Relaxed structures from a DFT study of interstitial Au in GaP (F-43m)

They can include metastable forms and reference structures, such as a clean host or a free molecule. Learned potentials proposed many of the starting structures, and made any amorphous part.

A periodic cell (AuGa27P27, charge +3), relaxed in r2SCAN:
55
Lattice="-8.178 0 8.178 0 8.178 8.178 -8.178 8.178 0" pbc="T T T"
Ga -0.046 2.705 2.698
Ga -5.484 8.159 2.703
Ga -5.404 2.761 2.752
Ga -8.172 5.444 2.755
Ga -10.897 8.17 2.759
P -4.054 4.099 4.122
P -6.822 6.809 4.096
P -9.533 9.513 4.104
Ga -13.592 8.169 5.445
Ga -10.95 10.819 5.446
Ga -8.163 2.747 5.46
Ga -10.89 5.448 5.461
Ga -5.483 5.455 5.452
Ga -8.174 8.175 5.467
Au -2.007 5.852 6.047
P -6.815 4.085 6.827
P -9.532 6.804 6.817
P -4.175 6.839 6.844
P -12.289 9.488 6.843
P -6.801 9.534 6.816
P -9.646 11.993 6.99
Ga -10.893 2.747 8.186
Ga -5.502 2.683 8.156
Ga -13.606 5.441 8.168
Ga -8.172 5.465 8.175
Ga -10.887 8.164 8.178
Ga -0.032 8.153 8.161
Ga -5.45 8.283 8.253
Ga -8.06 10.879 8.277
Ga -11.031 13.652 8.423
P -9.531 4.091 9.531
P -12.279 6.813 9.525
P -6.781 6.795 9.538
P -15.035 9.501 9.532
P -9.53 9.522 9.548
P -4.042 9.56 9.584
P -12.322 12.151 9.583
P -6.772 12.282 9.582
P -9.534 14.979 9.589
Ga -10.915 5.452 10.848
Ga -8.038 8.302 10.851
Ga -10.868 10.89 10.929
Ga -13.609 13.631 10.898
P -9.529 6.898 12.109
P -12.32 9.542 12.229
P -14.961 12.182 12.211
P -6.757 9.569 12.303
P -9.535 12.25 12.28
P -12.256 14.958 12.272
Ga -7.865 5.641 13.357
Ga -10.92 8.351 13.599
Ga -13.609 10.915 13.657
P -9.528 9.555 15.003
P -12.251 12.254 14.994
P -14.949 15.001 15.004

A periodic cell (AuGa27P27, charge +2, atomic moments summing to 0.6 μB), relaxed in r2SCAN with forces of up to 0.27 eV/Å left:
55
Lattice="-8.178 0 8.178 0 8.178 8.178 -8.178 8.178 0" pbc="T T T"
Ga -0.044 0.04 0.003
Ga -2.804 5.434 2.693
Ga -5.529 8.157 2.691
Ga -2.73 0.052 2.773
Ga -8.223 5.467 2.761
P -4.154 4.109 4.089
P -6.849 6.809 4.095
P -9.547 9.579 4.132
Ga -2.831 2.742 5.449
Ga -5.497 0.044 5.454
Ga -8.217 2.752 5.463
Ga -10.924 5.466 5.46
Ga -5.496 5.47 5.472
Ga -8.229 8.127 5.455
Ga -2.758 8.196 5.477
Au -7.663 11.42 6.041
P -6.857 4.109 6.821
P -9.589 6.806 6.835
P -4.128 6.836 6.826
P -12.332 9.559 6.824
P -6.825 9.367 6.881
P -9.751 12.33 6.856
Ga -10.992 8.162 8.147
Ga -5.5 2.764 8.178
Ga -8.209 5.467 8.184
Ga -2.745 10.911 8.183
Ga -5.53 13.61 8.153
Ga -2.792 5.588 8.276
Ga -5.393 8.169 8.286
Ga -8.352 10.945 8.416
P -9.582 4.102 9.531
P -12.343 6.791 9.512
P -6.858 6.839 9.549
P -15.026 9.552 9.526
P -9.661 9.479 9.579
P -4.091 9.577 9.591
P -12.306 12.287 9.553
P -6.864 12.28 9.581
P -9.548 15.042 9.588
Ga -8.222 2.734 10.852
Ga -5.411 5.588 10.88
Ga -8.212 8.206 10.91
Ga -10.955 10.941 10.915
Ga -5.503 10.916 10.929
P -14.969 12.302 12.117
P -9.649 6.847 12.204
P -12.28 9.47 12.213
P -6.871 9.556 12.276
P -9.585 12.269 12.277
P -12.272 15.039 12.308
Ga -13.444 10.928 13.534
Ga -8.233 5.69 13.559
P -9.575 9.553 14.989
P -12.276 12.276 15.004
P -15.031 15.029 14.999

A periodic cell (AuGa27P27, charge +1), relaxed in r2SCAN with forces of up to 0.11 eV/Å left:
55
Lattice="-8.178 0 8.178 0 8.178 8.178 -8.178 8.178 0" pbc="T T T"
Ga -5.461 2.738 2.73
Ga -2.743 5.42 2.714
Ga -10.852 8.145 2.745
Ga -5.454 8.141 2.713
Ga -8.175 10.85 2.712
P -4.09 4.074 4.089
P -6.818 6.781 4.08
P -9.524 9.521 4.092
Ga -2.689 2.741 5.426
Ga -5.476 5.414 5.441
Ga -8.185 8.132 5.437
Ga -2.752 8.137 5.442
Ga -5.454 10.844 5.435
Ga -13.558 8.205 5.635
P -6.83 4.031 6.806
P -9.552 6.767 6.806
P -4.101 6.767 6.791
P -6.832 9.51 6.785
P -12.198 9.586 6.849
P -9.499 12.284 6.771
Ga -8.289 5.304 8.123
Ga -2.689 5.457 8.134
Ga -5.474 8.139 8.113
Ga -8.154 10.916 8.134
Ga -10.903 8.135 8.165
Ga -2.776 10.808 8.215
Ga -13.638 10.88 8.175
Ga -5.449 13.598 8.186
Ga -8.172 16.319 8.196
P -6.932 6.75 9.348
P -12.262 6.789 9.529
P -14.98 9.51 9.532
P -9.576 9.579 9.464
P -12.203 12.215 9.474
P -6.82 12.251 9.538
P -9.528 14.953 9.544
P -9.588 4.002 9.553
P -4.133 9.456 9.576
Ga -8.367 8.206 10.838
Ga -13.611 13.387 10.816
Ga -10.913 10.871 10.904
Ga -8.182 13.595 10.912
Au -5.967 7.535 11.405
P -12.268 9.5 12.247
P -9.569 6.786 12.252
P -6.854 9.625 12.311
P -14.99 12.195 12.251
P -9.544 12.21 12.266
P -12.091 14.95 12.389
Ga -8.135 5.463 13.583
Ga -8.267 10.872 13.703
Ga -10.872 13.477 13.717
P -9.579 9.465 15.025
P -12.294 12.179 15.025
P -14.981 14.968 15.014

A periodic cell (AuGa27P27, charge +1), relaxed in r2SCAN with forces of up to 0.28 eV/Å left:
55
Lattice="-8.178 0 8.178 0 8.178 8.178 -8.178 8.178 0" pbc="T T T"
Au -3.277 2.115 3.213
P -4.158 4.23 4.124
P -6.842 6.815 4.071
P -9.395 9.531 4.185
Ga -5.567 5.489 5.511
Ga -8.171 8.089 5.519
Ga -10.876 10.966 5.634
P -6.88 4.072 6.823
P -9.588 6.778 6.825
P -4.124 6.815 6.787
P -6.846 9.539 6.792
P -12.288 9.55 6.823
P -9.505 12.348 6.831
Ga -5.575 8.085 8.118
Ga -5.477 2.743 8.17
Ga -8.256 5.404 8.195
Ga -2.768 5.465 8.153
Ga -10.924 8.184 8.171
Ga -8.209 10.902 8.151
P -4.227 9.549 9.3
P -6.878 12.346 9.449
P -9.508 14.976 9.45
P -12.294 6.835 9.519
P -6.884 6.776 9.531
P -15.007 9.55 9.521
P -9.566 9.554 9.518
P -12.288 12.276 9.519
P -9.617 4.04 9.551
Ga -5.649 10.994 10.826
Ga -10.899 16.137 10.814
Ga -5.484 5.442 10.878
Ga -10.941 5.503 10.892
Ga -13.654 8.191 10.885
Ga -8.219 8.185 10.873
Ga -16.336 10.908 10.899
Ga -10.934 10.914 10.876
Ga -8.204 13.646 10.88
P -9.567 6.837 12.246
P -12.297 9.55 12.237
P -6.863 9.563 12.223
P -9.567 12.279 12.221
P -12.295 14.967 12.234
P -15.007 12.282 12.252
Ga -8.173 5.504 13.586
Ga -10.944 8.191 13.591
Ga -5.448 8.236 13.565
Ga -13.659 10.905 13.6
Ga -8.219 10.916 13.585
Ga -10.931 13.622 13.592
P -9.563 9.543 14.939
P -12.311 12.292 14.941
P -14.983 15.05 14.931
Ga -10.946 10.915 16.237
Ga -8.172 8.226 16.299
Ga -13.637 13.683 16.3

A periodic cell (AuGa27P27, charge -1), relaxed in r2SCAN with forces of up to 0.14 eV/Å left:
55
Lattice="-8.178 0 8.178 0 8.178 8.178 -8.178 8.178 0" pbc="T T T"
Ga -5.416 2.772 2.731
Ga -8.16 5.496 2.716
Ga -10.875 8.211 2.744
P -4.05 4.117 4.116
P -6.778 6.833 4.104
P -9.51 9.566 4.114
Ga -8.137 2.794 5.443
Ga -13.558 8.221 5.438
Ga -10.867 5.482 5.472
Ga -5.438 5.472 5.484
Ga -8.145 8.2 5.468
Ga -2.672 8.167 5.502
Ga -10.869 10.91 5.484
P -9.502 6.835 6.85
P -12.238 9.575 6.846
P -6.788 9.563 6.839
P -6.767 4.103 6.853
P -4.105 6.81 6.871
P -9.534 12.268 6.852
Ga -1.043 7.127 7.263
Au -7.594 0.663 7.976
Ga -10.873 2.773 8.2
Ga -13.594 5.5 8.181
Ga -8.138 5.463 8.212
Ga -10.88 8.206 8.203
Ga -5.439 8.196 8.206
Ga -13.577 10.943 8.246
Ga -8.158 10.924 8.197
Ga -10.965 13.565 8.286
P -6.786 12.308 9.543
P -9.493 4.095 9.581
P -12.239 6.843 9.573
P -6.779 6.832 9.576
P -9.517 9.569 9.569
P -4.06 9.572 9.554
P -12.264 12.26 9.642
P -9.605 14.963 9.614
P -14.771 9.728 9.818
Ga -10.863 5.475 10.908
Ga -8.139 8.209 10.908
Ga -13.538 8.197 10.992
Ga -10.87 10.909 10.968
Ga -16.304 10.969 10.995
Ga -13.608 13.654 10.969
P -9.492 6.836 12.237
P -6.773 9.581 12.272
P -14.95 12.309 12.347
P -9.501 12.31 12.273
P -12.214 15.035 12.287
P -12.191 9.543 12.362
Ga -13.581 10.923 13.668
Ga -16.332 13.661 13.658
P -14.868 15.02 14.95
P -9.537 9.692 14.96
P -12.227 12.3 15.022

A periodic cell (AuGa64P64, charge +1), relaxed in r2SCAN:
129
Lattice="-10.904 0 10.904 0 10.904 10.904 -10.904 10.904 0" pbc="T T T"
Ga -5.393 5.358 0.035
Ga -0.016 2.7 2.689
Ga -8.178 5.456 2.724
Ga -2.739 5.45 2.71
Ga -10.901 8.182 2.724
Ga -5.454 8.18 2.728
Ga -8.188 10.926 2.742
P -4.095 4.092 4.083
P -6.818 6.817 4.085
P -9.541 9.544 4.088
P -12.271 12.261 4.08
Ga -0.087 5.346 5.318
Ga -5.405 0.02 5.398
Ga -2.74 2.718 5.434
Ga -10.898 5.455 5.45
Ga -5.457 5.454 5.447
Ga -13.614 8.179 5.444
Ga -8.18 8.179 5.45
Ga -10.909 10.898 5.444
Ga -5.451 10.894 5.447
Ga -8.186 13.574 5.405
Ga -8.174 2.734 5.452
Ga -2.736 8.178 5.452
P -6.815 4.095 6.814
P -9.54 6.818 6.813
P -4.094 6.815 6.811
P -12.265 9.545 6.813
P -6.816 9.538 6.811
P -14.993 12.271 6.809
P -9.545 12.258 6.807
P -12.286 14.975 6.804
Ga -8.46 15.992 7.987
Ga -8.184 0.031 8.18
Ga -10.905 2.736 8.18
Ga -5.455 2.73 8.172
Ga -13.619 5.455 8.175
Ga -8.18 5.456 8.175
Ga -2.736 5.452 8.168
Ga -10.902 8.18 8.174
Ga -5.457 8.177 8.175
Ga -0.062 8.197 8.174
Ga -16.134 8.312 8.241
Ga -8.18 10.896 8.171
Ga -2.742 10.915 8.179
Ga -13.579 10.959 8.165
Ga -10.932 13.6 8.162
Ga -5.456 13.604 8.179
P -9.542 4.097 9.54
P -12.267 6.82 9.539
P -6.816 6.814 9.537
P -9.541 9.541 9.538
P -4.095 9.541 9.536
P -17.719 12.282 9.544
P -6.82 12.255 9.538
P -14.994 14.993 9.533
P -12.288 17.721 9.537
P -14.891 9.671 9.603
P -12.256 12.287 9.559
P -9.619 14.927 9.609
Ga -8.183 2.734 10.901
Ga -10.908 5.454 10.9
Ga -5.453 5.453 10.895
Ga -13.616 8.18 10.912
Ga -8.178 8.178 10.896
Ga -2.736 8.183 10.903
Ga -10.901 10.899 10.902
Ga -5.452 10.899 10.902
Ga -16.358 10.956 10.936
Ga -8.162 13.602 10.919
Ga -2.719 13.615 10.895
Ga -13.631 13.651 10.909
Ga -10.931 16.396 10.924
Ga -19.055 8.247 10.983
P -20.446 12.257 12.247
P -12.275 4.088 12.254
P -14.992 6.816 12.265
P -9.544 6.819 12.259
P -12.265 9.546 12.273
P -6.821 9.542 12.262
P -17.705 9.601 12.318
P -14.983 12.302 12.288
P -9.55 12.269 12.268
P -4.091 12.265 12.26
P -17.719 14.997 12.259
P -12.274 15.01 12.279
P -6.82 14.976 12.275
P -14.997 17.718 12.259
P -9.53 17.732 12.265
P -12.261 20.44 12.254
Ga -8.185 5.449 13.607
Ga -10.907 8.177 13.619
Ga -5.45 8.18 13.61
Ga -13.631 10.911 13.63
Ga -8.174 10.918 13.615
Ga -2.718 10.902 13.611
Ga -10.905 13.642 13.63
Ga -5.449 13.624 13.631
Ga -16.355 13.658 13.64
Ga -13.64 16.371 13.639
P -20.438 14.95 14.944
P -12.296 6.821 14.961
P -14.988 9.539 14.986
P -9.587 9.598 14.964
P -17.702 12.258 14.978
P -12.281 12.29 14.989
P -6.817 12.27 14.989
P -15.009 15.025 15.016
P -9.536 14.996 14.99
P -17.726 17.721 14.967
P -12.258 17.721 14.99
P -14.977 20.432 14.971
Ga -8.2 8.232 16.222
Ga -10.931 10.942 16.369
Ga -13.639 13.648 16.36
Ga -16.381 16.39 16.376
P -20.644 17.72 17.573
P -12.294 9.565 17.71
P -14.999 12.267 17.708
P -9.545 12.284 17.718
P -17.726 14.917 17.67
P -12.263 14.999 17.716
P -14.976 17.738 17.728
P -17.692 20.509 17.708
Au -18.565 18.252 18.693
P -12.262 12.261 20.436
P -14.978 14.966 20.42
P -20.434 20.429 20.431
P -17.44 17.927 20.707
Ga -10.9 10.894 21.79

A periodic cell (AuGa64P64, charge -1), relaxed in r2SCAN:
129
Lattice="-10.904 0 10.904 0 10.904 10.904 -10.904 10.904 0" pbc="T T T"
Ga -0.008 0.004 0.006
Ga -8.185 8.184 -0.001
Ga -5.509 2.806 2.735
Ga -2.725 5.445 2.729
Ga -5.453 8.176 2.728
Ga -8.182 10.904 2.728
Au -2.657 1.075 2.796
P -4.08 4.091 4.11
P -6.816 6.812 4.091
P -9.538 9.526 4.086
P -11.992 12.462 4.364
Ga -5.448 0.003 5.446
Ga -5.447 5.448 5.449
Ga -8.179 8.174 5.45
Ga -2.725 8.177 5.451
Ga -10.832 10.853 5.527
Ga -5.455 10.901 5.457
Ga -8.17 13.627 5.469
Ga -13.594 13.682 5.524
P -6.817 4.086 6.812
P -9.542 6.809 6.815
P -4.085 6.802 6.807
P -12.272 9.525 6.82
P -6.823 9.537 6.815
P -14.985 12.27 6.812
P -9.495 12.252 6.862
P -12.243 15.032 6.861
Ga -5.454 8.161 8.149
Ga -5.451 2.72 8.173
Ga -8.178 5.447 8.181
Ga -10.907 8.172 8.179
Ga -13.63 10.903 8.175
Ga -8.139 10.913 8.22
Ga -10.89 13.627 8.186
Ga -5.453 13.603 8.209
Ga -8.172 16.35 8.186
Ga -13.628 16.353 8.182
P -9.546 4.085 9.541
P -12.267 6.811 9.542
P -6.818 6.812 9.54
P -14.992 9.54 9.542
P -9.543 9.536 9.535
P -4.061 9.488 9.477
P -17.72 12.267 9.541
P -12.265 12.263 9.539
P -14.996 14.987 9.538
P -12.227 17.666 9.503
P -6.767 12.216 9.594
P -9.518 14.972 9.553
Ga -13.583 19.01 10.835
Ga -8.185 2.72 10.906
Ga -13.623 2.803 10.854
Ga -10.91 5.447 10.911
Ga -16.358 5.46 10.904
Ga -13.629 8.177 10.904
Ga -8.209 8.16 10.905
Ga -16.359 10.902 10.903
Ga -10.901 10.902 10.901
Ga -13.629 13.627 10.901
Ga -8.151 13.605 10.905
Ga -16.357 16.344 10.904
Ga -10.884 16.336 10.905
Ga -5.403 10.754 10.957
P -4.258 12.494 12.103
P -12.215 20.374 12.196
P -12.248 4.09 12.279
P -14.99 6.814 12.271
P -9.552 6.801 12.273
P -17.72 9.54 12.27
P -12.267 9.542 12.267
P -6.88 9.486 12.299
P -20.449 12.27 12.276
P -14.995 12.265 12.267
P -9.543 12.266 12.268
P -17.723 14.986 12.266
P -12.266 14.986 12.265
P -6.857 15.039 12.265
P -15.001 17.704 12.261
P -9.547 17.724 12.267
Ga -3.628 9.902 12.732
Ga -10.906 8.178 13.633
Ga -13.629 10.906 13.633
Ga -8.197 10.896 13.632
Ga -16.36 13.627 13.633
Ga -10.903 13.63 13.631
Ga -13.64 16.349 13.622
Ga -19.079 16.353 13.633
Ga -8.205 16.376 13.629
Ga -10.916 19.081 13.62
Ga -21.735 13.683 13.668
Ga -16.425 19.009 13.682
P -12.266 6.813 14.995
P -14.994 9.541 14.994
P -9.545 9.535 15.003
P -17.721 12.263 14.998
P -12.264 12.266 14.997
P -6.817 12.268 14.982
P -20.4 15.032 15.02
P -14.996 14.986 14.996
P -9.545 14.993 14.998
P -17.759 17.665 15.035
P -12.276 17.716 14.985
P -15.065 20.373 15.048
Ga -13.642 19.079 16.346
Ga -10.902 10.899 16.36
Ga -13.631 13.629 16.36
Ga -8.176 13.624 16.352
Ga -16.357 16.334 16.379
Ga -21.797 16.37 16.368
Ga -10.911 16.36 16.35
Ga -19.081 19.083 16.37
P -12.26 9.535 17.717
P -14.995 12.266 17.719
P -9.543 12.269 17.718
P -17.708 14.972 17.746
P -12.264 14.993 17.717
P -20.434 17.725 17.733
P -14.995 17.722 17.716
P -17.718 20.462 17.722
Ga -13.629 10.897 19.066
Ga -8.182 10.901 19.08
Ga -10.909 13.624 19.085
Ga -13.633 16.374 19.059
Ga -21.796 19.084 19.084
Ga -16.359 19.087 19.077
P -12.28 12.268 20.445
P -14.997 15.036 20.408
P -17.719 17.727 20.446
P -20.445 20.462 20.448

A periodic cell (AuGa64P64, atomic moments summing to 0.5 μB), relaxed in r2SCAN with forces of up to 0.12 eV/Å left:
129
Lattice="-10.904 0 10.904 0 10.904 10.904 -10.904 10.904 0" pbc="T T T"
Ga -5.529 2.813 2.736
Ga -8.206 5.481 2.731
Ga -2.724 5.455 2.731
Ga -8.181 10.908 2.727
Au -2.623 1.3 2.82
P -4.085 4.1 4.108
P -6.813 6.82 4.091
P -9.533 9.527 4.086
P -11.949 12.515 4.409
Ga -5.453 0.022 5.443
Ga -8.18 2.728 5.454
Ga -10.905 5.453 5.454
Ga -5.451 5.46 5.454
Ga -8.174 8.173 5.454
Ga -10.831 10.84 5.528
Ga -5.454 10.905 5.457
Ga -8.171 13.634 5.463
Ga -13.603 13.708 5.547
P -6.813 4.089 6.813
P -9.539 6.812 6.818
P -4.087 6.817 6.814
P -12.272 9.527 6.825
P -6.82 9.543 6.819
P -14.982 12.274 6.811
P -9.505 12.262 6.852
P -12.242 15.05 6.868
Ga -8.18 0.004 8.179
Ga -10.903 2.728 8.178
Ga -5.452 2.723 8.175
Ga -8.176 5.449 8.179
Ga -13.628 5.48 8.154
Ga -2.731 5.459 8.188
Ga -16.358 8.193 8.175
Ga -10.904 8.171 8.183
Ga -5.456 8.173 8.164
Ga -13.63 10.908 8.177
Ga -8.153 10.915 8.206
Ga -10.894 13.634 8.186
Ga -5.447 13.624 8.19
Ga -8.174 16.358 8.184
P -9.543 4.091 9.543
P -12.267 6.819 9.545
P -6.817 6.816 9.54
P -14.99 9.547 9.542
P -9.54 9.542 9.538
P -4.067 9.504 9.52
P -17.719 12.269 9.543
P -12.263 12.266 9.538
P -14.995 14.989 9.54
P -12.235 17.674 9.507
P -6.791 12.25 9.566
P -9.523 14.984 9.551
Ga -13.621 2.812 10.83
Ga -13.599 18.99 10.834
Ga -10.918 0.022 10.905
Ga -8.183 2.723 10.904
Ga -16.363 5.477 10.9
Ga -10.903 5.459 10.907
Ga -19.088 8.194 10.905
Ga -13.632 8.182 10.907
Ga -8.193 8.172 10.902
Ga -5.457 10.809 10.9
Ga -16.357 10.906 10.904
Ga -10.9 10.905 10.903
Ga -13.629 13.625 10.901
Ga -8.166 13.624 10.911
Ga -16.362 16.345 10.9
Ga -10.889 16.342 10.908
P -4.269 12.469 12.089
P -12.216 20.334 12.171
P -12.25 4.101 12.275
P -14.99 6.817 12.272
P -9.543 6.817 12.271
P -17.719 9.546 12.272
P -12.266 9.546 12.266
P -6.837 9.503 12.29
P -20.451 12.274 12.278
P -14.994 12.267 12.269
P -9.541 12.269 12.27
P -17.722 14.988 12.266
P -12.266 14.986 12.265
P -6.857 15.05 12.26
P -14.998 17.701 12.264
P -9.548 17.732 12.266
Ga -3.423 10.06 12.94
Ga -8.17 5.458 13.627
Ga -16.354 8.182 13.631
Ga -10.905 8.184 13.633
Ga -13.629 10.907 13.632
Ga -8.184 10.905 13.629
Ga -16.362 13.625 13.633
Ga -10.904 13.632 13.634
Ga -13.634 16.344 13.627
Ga -10.909 19.068 13.641
Ga -21.714 13.708 13.66
Ga -16.427 18.988 13.664
P -12.265 6.82 14.996
P -14.994 9.546 14.995
P -9.539 9.543 14.995
P -17.724 12.265 14.999
P -12.266 12.268 14.997
P -6.82 12.277 14.985
P -14.997 14.986 14.996
P -9.544 14.997 14.998
P -20.395 15.05 15.021
P -17.756 17.673 15.026
P -12.271 17.708 14.991
P -15.093 20.333 15.049
Ga -10.892 5.479 16.37
Ga -13.628 8.183 16.355
Ga -8.176 8.189 16.366
Ga -10.902 10.904 16.357
Ga -13.628 13.632 16.359
Ga -16.354 16.341 16.372
Ga -13.621 19.067 16.354
P -12.265 9.543 17.72
P -14.992 12.268 17.721
P -9.543 12.27 17.719
P -17.712 14.985 17.739
P -12.264 14.996 17.72
P -20.432 17.738 17.734
P -14.996 17.73 17.715
P -17.714 20.468 17.717
Ga -10.897 8.19 19.085
Ga -13.631 10.903 19.076
P -12.278 12.276 20.441
P -15.003 15.05 20.407
P -17.725 17.739 20.443
P -20.451 20.468 20.453

A periodic cell (AuGa64P64, charge +1), relaxed in r2SCAN:
129
Lattice="-10.904 0 10.904 0 10.904 10.904 -10.904 10.904 0" pbc="T T T"
Ga -2.724 0.013 2.722
Ga -5.422 2.754 2.696
Ga -10.893 8.221 2.691
Ga -5.477 8.15 2.749
Ga -10.905 13.634 2.733
P -4.073 4.091 4.086
P -6.845 6.784 4.117
P -9.543 9.562 4.078
P -12.27 12.27 4.093
Ga -5.396 5.46 5.468
Ga -0.001 5.452 5.453
Ga -13.656 8.204 5.458
Ga -8.182 8.228 5.455
Ga -16.34 10.888 5.461
Ga -10.903 10.912 5.451
Ga -13.626 13.633 5.457
Ga -8.178 13.631 5.452
Au -8.718 4.834 5.985
P -4.065 6.838 6.823
P -12.275 9.55 6.813
P -6.805 9.56 6.817
P -14.977 12.248 6.817
P -9.541 12.268 6.816
P -12.265 14.991 6.819
P -6.636 4.065 6.922
P -9.587 6.949 6.861
Ga -10.875 2.759 8.15
Ga -16.355 8.18 8.179
Ga -5.418 8.22 8.167
Ga -13.627 10.896 8.188
Ga -8.178 10.912 8.177
Ga -10.906 13.625 8.18
Ga -5.46 13.633 8.178
Ga -13.627 16.354 8.176
Ga -8.179 16.357 8.178
Ga -10.906 19.073 8.18
Ga -10.989 8.221 8.261
Ga -16.292 13.521 8.283
Ga -8.112 5.517 8.374
P -14.995 9.536 9.549
P -9.54 9.549 9.548
P -4.067 9.568 9.543
P -12.27 12.264 9.543
P -6.82 12.27 9.543
P -9.545 14.992 9.538
P -12.27 17.713 9.543
P -9.535 4.096 9.571
P -12.297 6.799 9.571
P -6.747 6.893 9.597
P -17.735 12.228 9.58
P -14.981 14.992 9.556
Ga -10.899 0.02 10.887
Ga -13.614 2.737 10.888
Ga -10.907 5.456 10.925
Ga -13.654 8.172 10.928
Ga -8.185 8.203 10.928
Ga -2.72 8.184 10.897
Ga -16.356 10.875 10.933
Ga -10.914 10.896 10.901
Ga -5.448 10.916 10.9
Ga -19.079 13.628 10.925
Ga -13.632 13.621 10.906
Ga -8.184 13.633 10.899
Ga -16.34 16.352 10.922
Ga -10.903 16.355 10.899
P -4.073 12.278 12.25
P -9.551 17.743 12.241
P -12.27 20.472 12.246
P -12.266 4.089 12.271
P -15.01 6.805 12.284
P -9.537 6.819 12.272
P -17.726 9.523 12.286
P -12.275 9.535 12.269
P -6.806 9.549 12.268
P -9.543 12.248 12.251
P -20.449 12.272 12.271
P -14.997 12.26 12.271
P -17.715 14.997 12.271
P -12.282 14.992 12.255
P -6.813 14.994 12.25
P -14.989 17.73 12.263
Ga -13.621 5.456 13.631
Ga -10.905 8.18 13.628
Ga -5.454 8.177 13.631
Ga -19.08 10.915 13.627
Ga -13.661 10.873 13.631
Ga -8.187 10.887 13.614
Ga -11.01 13.52 13.565
Ga -16.355 13.629 13.63
Ga -19.082 16.356 13.634
Ga -13.648 16.353 13.613
Ga -8.197 16.364 13.57
P -9.652 14.972 14.809
P -6.75 12.224 14.928
P -12.323 17.799 14.925
P -12.26 6.818 14.993
P -15.014 9.521 15
P -9.537 9.537 14.991
P -12.307 12.226 15.008
P -17.717 12.271 14.992
P -20.444 14.994 14.996
P -14.996 14.998 14.989
P -17.719 17.719 14.993
P -14.995 20.454 14.983
Ga -8.124 13.41 16.304
Ga -11.105 16.42 16.288
Ga -13.619 8.184 16.353
Ga -16.353 10.915 16.355
Ga -10.913 10.879 16.351
Ga -13.651 13.627 16.353
Ga -16.361 16.356 16.355
Ga -19.083 19.077 16.357
P -12.265 9.537 17.724
P -9.543 12.226 17.72
P -14.997 12.271 17.723
P -17.723 14.995 17.718
P -12.298 14.998 17.714
P -20.446 17.716 17.719
P -14.998 17.723 17.715
P -17.717 20.441 17.715
Ga -13.613 10.924 19.075
Ga -13.651 16.36 19.085
Ga -19.078 21.784 19.09
P -12.239 12.299 20.418
P -14.998 14.992 20.444
P -17.718 17.723 20.438
P -20.451 20.442 20.443
Ga -16.357 16.36 21.799
Ga -19.079 19.089 21.795

A periodic cell (AuGa64P64, charge +1), relaxed in r2SCAN:
129
Lattice="-10.904 0 10.904 0 10.904 10.904 -10.904 10.904 0" pbc="T T T"
Ga -5.348 5.344 0.057
Ga -8.164 8.18 0.05
Ga -5.44 2.716 2.725
Ga -2.72 5.44 2.722
Ga -8.172 5.453 2.728
Ga -10.904 8.18 2.733
Ga -5.453 8.174 2.729
Ga -8.181 10.906 2.735
P -4.085 4.084 4.085
P -6.811 6.811 4.09
P -9.541 9.541 4.094
P -12.262 12.259 4.079
Ga -5.361 0.037 5.361
Ga -2.725 2.718 5.44
Ga -0.052 5.349 5.352
Ga -5.448 5.447 5.448
Ga -13.604 8.179 5.444
Ga -5.449 10.895 5.449
Ga -8.18 13.603 5.443
Ga -8.174 2.729 5.452
Ga -10.893 5.45 5.45
Ga -8.176 8.177 5.45
Ga -2.729 8.175 5.452
Ga -10.905 10.903 5.45
P -6.813 4.09 6.812
P -9.537 6.814 6.814
P -4.09 6.812 6.811
P -12.261 9.541 6.819
P -6.814 9.537 6.814
P -14.983 12.272 6.811
P -9.542 12.26 6.817
P -12.278 14.975 6.811
Ga -8.177 0.048 8.171
Ga -10.905 2.735 8.179
Ga -5.453 2.729 8.173
Ga -13.606 5.444 8.179
Ga -8.178 5.451 8.178
Ga -2.728 5.453 8.172
Ga -16.144 8.24 8.245
Ga -10.898 8.176 8.178
Ga -5.451 8.178 8.176
Ga -0.05 8.183 8.163
Ga -13.605 10.926 8.169
Ga -8.177 10.898 8.177
Ga -2.736 10.907 8.18
Ga -10.92 13.611 8.168
Ga -5.444 13.604 8.18
Ga -8.234 16.141 8.235
P -9.543 4.093 9.543
P -12.263 6.817 9.543
P -6.815 6.815 9.536
P -9.541 9.541 9.54
P -4.094 9.542 9.541
P -17.717 12.284 9.548
P -12.267 12.273 9.549
P -6.818 12.261 9.542
P -14.99 14.991 9.531
P -12.282 17.72 9.543
P -14.936 9.616 9.611
P -9.608 14.947 9.607
Ga -8.179 2.734 10.904
Ga -10.904 5.451 10.904
Ga -5.451 5.45 10.892
Ga -13.611 8.17 10.921
Ga -8.178 8.177 10.897
Ga -2.734 8.18 10.903
Ga -16.371 10.943 10.938
Ga -10.902 10.903 10.902
Ga -5.451 10.903 10.904
Ga -13.635 13.64 10.907
Ga -8.168 13.612 10.918
Ga -2.695 13.598 10.901
Ga -10.935 16.381 10.934
P -20.436 12.246 12.246
P -12.247 20.434 12.246
P -12.261 4.079 12.261
P -14.977 6.811 12.278
P -9.543 6.818 12.262
P -6.819 9.542 12.261
P -17.712 9.556 12.288
P -12.272 9.551 12.269
P -14.993 12.29 12.286
P -9.55 12.275 12.265
P -4.079 12.259 12.262
P -17.713 14.993 12.261
P -12.284 15.001 12.283
P -6.811 14.973 12.28
P -14.994 17.713 12.259
P -9.545 17.719 12.283
Ga -8.18 5.445 13.605
Ga -10.924 8.171 13.607
Ga -5.446 8.179 13.604
Ga -13.637 10.909 13.635
Ga -8.171 10.927 13.604
Ga -21.805 13.599 13.599
Ga -16.361 13.648 13.647
Ga -10.908 13.641 13.633
Ga -13.646 16.364 13.645
Ga -13.601 21.8 13.601
P -9.616 9.619 14.931
P -12.276 6.811 14.98
P -14.99 9.533 14.99
P -17.713 12.26 14.992
P -12.289 12.292 14.99
P -6.812 12.271 14.983
P -20.426 14.952 14.953
P -15.022 15.025 15.02
P -9.532 14.991 14.989
P -17.725 17.724 14.956
P -12.259 17.713 14.993
P -14.956 20.423 14.956
Ga -8.249 8.245 16.144
Ga -10.941 10.944 16.366
Ga -13.649 13.65 16.36
Ga -16.387 16.39 16.384
P -20.61 17.689 17.626
P -12.289 9.558 17.711
P -14.993 12.261 17.713
P -9.553 12.286 17.714
P -17.719 14.951 17.719
P -12.261 14.993 17.713
P -14.956 17.721 17.722
P -17.678 20.589 17.66
Au -18.485 18.453 18.495
P -12.246 12.246 20.435
P -14.952 14.951 20.427
P -20.413 20.412 20.413
P -17.629 17.677 20.617
Ga -21.78 21.779 21.78
